Compound	Space group	System	Theory	Result	experiment
Mg3MnO4	Pm-3m	double counting: following, kelvin: 600	PBEsol+DMFT at 600 K, paramagnetic	paramagnetic DFT+DMFT gap 3.3 eV; largest long-lived local moment along one axis in paramagnetic DMFT 4.8 Bohr magnetons; largest single-axis instantaneous local moment from dynamical mean-field theory 4.82 Bohr magnetons	-
AgCuO2	C2/m	element: Li	r2SCAN meta-GGA	mean binding energy of lithium in the interstices 2.74 eV per atom; average Li intercalation voltage 2.74 V; relative volume change on filling with lithium 53.4 %; decomposition energy after filling with lithium (negative if stable) 89 meV/atom; average Li insertion potential 2.74 V	-
UO3	Pm-3m	-	r2SCAN meta-GGA	shear modulus 66 GPa; tensile modulus 174 GPa	-
Li4Ag2F11	Cm	-	r2SCAN meta-GGA	enthalpy of formation -2.03 eV per atom	-
CsCr3O8	C2/m	-	r2SCAN meta-GGA	density ρ 3.48 g/cm³; energy relative to the most stable decomposition products -41 meV/atom; cohesive energy of the solid 4.90 eV per atom	-
ordered Li4Sn0.5Si0.5	R3m	-	r2SCAN meta-GGA	shear modulus 20 GPa; tensile modulus 47 GPa	-
KIn2Br3	Cmcm	-	HSE06 hybrid DFT	computed electronic band gap 1.96 eV	-
VCl4	I222	-	r2SCAN+U+rVV10	computed smallest direct band-gap energy Eg,dir 0.85 eV	-
USb2O6	C2/m	-	DFT (PBE)	magnetic moment per atom 0.00 μB/atom	-
Bi2WO6	Aea2	-	HSE06 hybrid DFT	computed smallest direct band-gap energy Eg,dir 3.22 eV	-
ordered Sb2Se0.5S2.5	P1	-	r2SCAN+rVV10	energy relative to the most stable decomposition products 45 meV/atom	-
LiAlVF6	P-31c	-	r2SCAN+U	ferromagnetic stabilization energy relative to the lowest competing magnetic order -1 meV per magnetic atom	-
GaCrSe3	Pnma	-	r2SCAN meta-GGA	magnetic moment per atom 0.00 μB/atom	-
BaMgTe2	Pnma	-	DFT (PBE)	computed smallest direct band-gap energy Eg,dir 1.74 eV	-
Rh2Sn	Pnma	-	DFT (PBE)	enthalpy of formation -0.34 eV per atom	-
Li3BN2	I4/mmm	-	r2SCAN+rVV10	density ρ 1.73 g/cm³; cohesive energy of the solid 4.35 eV per atom	Li3BN2 (α, tetragonal, P42212): density 1.75 g/cm³ (experimental density)
K2LiScF6	P4/mmm	-	r2SCAN0	magnetic moment per atom 0.00 μB/atom	-
AgMnCl3	R3c	-	HSE06 hybrid DFT	computed electronic band gap 4.42 eV	-
U3Os3Sb4	I-42d	-	r2SCAN+rVV10	magnetic moment per atom 0.24 μB/atom	-
Li2CoOS	Pmma	-	r2SCAN meta-GGA	magnetic moment per atom 0.00 μB/atom	-
SrMnSbF	P4/nmm	-	r2SCAN meta-GGA	V/N 22.1 Å³ per atom	-
Se4O12	I-4	-	r2SCAN+D4	V/N 15.5 Å³ per atom	Se4O12 (P-421c): volume 15.32 Å³/atom (diffraction)
1T-PdSe2	-	-	r2SCAN+rVV10	magnetic moment per atom 0.00 μB/atom	-
YPtCd2	Cmcm	substrate: Fe(001)	r2SCAN meta-GGA	in-plane strain for the best simple epitaxial match to the iron (001) substrate 5.2 %; minimum coincidence cell area A_min on Fe(001) (misfit ≤ 2%) 140 Å²; strain energy on Fe(001) 22.5 meV per atom	-
Sc2CoBe2	Immm	-	r2SCAN meta-GGA	magnetic moment per atom 0.00 μB/atom	-
orthoferrite SmFeO3	-	-	HSE06 hybrid DFT	V/N 11.6 Å³ per atom	volume 11.64 Å³/atom (296 K, diffraction)
K2Li3InTe4	P42/nnm	-	HSEsol	V/N 30.0 Å³ per atom	-
Ti3O4	I4/mmm	-	r2SCAN meta-GGA	V/N 9.9 Å³ per atom	-
CsFeF4	P4/mmm	-	r2SCAN+U	computed smallest direct band-gap energy Eg,dir 3.62 eV	-
WOCl3	P42/n	-	r2SCAN+rVV10	bulk modulus K 21 GPa	-
Mn2FeSbO6	R3	-	r2SCAN+U	density ρ 5.58 g/cm³; energy relative to the most stable decomposition products -22 meV/atom	Mn2FeSbO6 (ilmenite type, R-3): density 5.63 g/cm³
BiTeI	P3m1	-	r2SCAN+rVV10	computed electronic band gap 1.47 eV	optical gap 0.39 eV (295 K, absorption)